First-principles data

| crystal | symmetry | system | experimental value | functional | remark | result |
|---|---|---|---|---|---|---|
| TiHfO4 | P-42_1m | -0.5% uniaxial strain along [100] | TiHfO4 (orthorhombic, Pbcn): optical gap 3.42 eV (film, annealed, indirect allowed transition, XPS Hf:Ti 0.38:0.62, optical absorption) | PBE | - | calculated band gap 2.3 eV |
| AuCs2Cl4 | I4/mmm | - | - | PBEsol | - | formation energy -1.3 eV/atom |
| Nb2SrBaO6 | P4/mmm | - | - | PBEsol | - | density of states within about 0.2 eV of the Fermi level 0.260 states/eV per atom |
| Al4Te2SeS | P3m1 | +2% uniaxial strain along [1-100] | - | PBE+D3(BJ) | - | mean electron effective mass 0.42 m_e |
| Al3As2Sb | I-4m2 | +1.5% uniaxial strain along [001] | - | r2SCAN | - | hole mass (harmonic mean over directions) 0.238 m_e; energy relative to the unstrained cell 1.272 meV/atom; uniaxial stress, positive in tension 1.107 GPa |
| Ga2Al2AsSb3 | R3m | - | - | PBE | doubtful: it includes the strain energy of another functional's geometry | formation energy -0.2 eV/atom |
| A15 PbNb3 | Pm-3n | - | - | PBEsol | - | density of states within about 0.2 eV of the Fermi level 1.367 states/eV per atom |
| NiO | R-3m | +3% uniaxial strain along [11-20] | - | PBE+U | - | net magnetic moment 0.0 μB/atom |
| Sn2Fe | I4/mcm | spins ferromagnetic | Sn2Fe (I4/mcm): ordered moment 1.7 μB (for Fe, 5 K, magnetic structure in MAGNDATA) | rSCAN | - | density of states within about 0.4 eV of the Fermi level 0.458 states/eV per atom; spin polarisation near the Fermi level -15.94 %; largest spin moment on one atom 2.123 μB |
| Zn4SSe3 | Pmm2 | - | - | rev-vdW-DF2 | - | volume 21 Å³/atom |
| Mg8S4Se3Te | P3m1 | - | - | MACE-MPA-0 (machine-learned potential) | - | elastic constant C44 13.79 GPa; Poisson's ratio (Hill average) 0.350; longitudinal speed of sound in a polycrystal 5.096 km/s; transverse speed of sound in a polycrystal 2.451 km/s; elastic Debye temperature 276.9 K |
| Ga8Te2Se3S3 | P3m1 | - | - | PBE+D3(BJ) | - | volume 25 Å³/atom |
| In3GaO6 | R3 | +1.6% biaxial strain in the (10-10) plane | - | HSE06@PBE | - | calculated smallest direct gap 2.789 eV |
| hexagonal Na3Bi | P63/mmc | - | - | LAK | - | volume 32 Å³/atom |
| WTi5C3 | Cm | - | - | PET-MAD-S 1.6 (machine-learned potential) | - | bulk modulus 169 GPa |
| famatinite-type AlGa3As4 | - | +0.5% biaxial strain in the (100) plane | - | PET-OMat-S (machine-learned potential) | - | energy relative to the unstrained cell 0.367 meV/atom; mean in-plane stress, positive in tension 0.501 GPa |
| AlGa2P3 | P3m1 | - | - | PBE | - | formation energy -0.5 eV/atom |
| Ge3Si5 | Cmm2 | - | - | SCAN | - | formation energy 0.0 eV/atom |
| Pd5CoFe2 | P4/mmm | - | - | PBE | - | net magnetic moment 1.2 μB/atom |
| CoNiSr2O6 | P4/mmm | -2.4% biaxial strain in the (100) plane | - | PBEsol | - | density of states within about 0.2 eV of the Fermi level 0.821 states/eV per atom; spin polarisation near the Fermi level -76.15 %; largest spin moment on one atom 1.785 μB; energy relative to the unstrained cell 12.50 meV/atom; mean in-plane stress, positive in tension -7.607 GPa |
| PtWS4 | P-6m2 | - | - | r²SCAN+D3(BJ) | - | density of states within about 0.2 eV of the Fermi level 0.436 states/eV per atom |
| AuMnSb | P4/nmm | - | - | LDA | not the ground state | formation energy 0.4 eV/atom |
| monoclinic CoGe | - | +1.5% biaxial strain in the (001) plane | - | PBE | - | longest distance from Ge to its first shell of neighbours 2.570 Å; strain normal to the (001) plane -0.919 % |
| Hf4SiC | Imma | - | - | rev-vdW-DF2 | - | density of states within about 0.4 eV of the Fermi level 0.590 states/eV per atom |
| AlTi3C2 | P6_3/mmc | -3% biaxial strain in the (0001) plane | unstrained AlTi3C2 (P63/mmc): density 4.21 g/cm³; unstrained AlTi3C2 (hexagonal MAX phase (312), P63/mmc): a = 3.072 Å (synchrotron powder XRD) | r2SCAN | - | lattice constant a 2.980 Å; lattice constant c 18.89 Å; density 4.449 g/cm³; mean distance to the nearest neighbour 2.204 Å; shortest distance from Al to its first shell of neighbours 2.879 Å; longest distance from Al to its first shell of neighbours 2.980 Å |
| VGeSi | I4mm | - | - | PET-OMat-S (machine-learned potential) | - | lowest optical phonon at the zone centre (negative if imaginary) 201.2 cm⁻¹ |
| Ni2PtPd | C2/m | -1% biaxial strain in the (001) plane | - | PBEsol | - | density of states within about 0.2 eV of the Fermi level 1.485 states/eV per atom; mean Fermi velocity 2.603 10⁵ m/s; spin polarisation near the Fermi level -66.84 %; largest spin moment on one atom 0.774 μB; energy relative to the unstrained cell 2.818 meV/atom; mean in-plane stress, positive in tension -3.477 GPa |
| CoCuRu | Imm2 | - | - | PBE | - | formation energy 0.2 eV/atom |
| Sc2BiAlO6 | R3 | +4.5% shear strain between [11-20] and [0001] | - | PBE | - | hole mass (harmonic mean over directions) 2.416 m_e; energy relative to the unstrained cell 5.125 meV/atom; shear stress 2.953 GPa |
| cubic double perovskite NbYBa2O6 | - | - | band gap 3.8 eV (powder, diffuse reflectance) | LDA | - | calculated smallest direct gap 2.934 eV |
| Co2PtNi2 | R3m | +1.2% biaxial strain in the (0001) plane | - | PBEsol | - | volume 12 Å³/atom |
| PbMgO2 | P4/nmm | +0.8% uniaxial strain along [001] | - | LDA | - | volume 17 Å³/atom |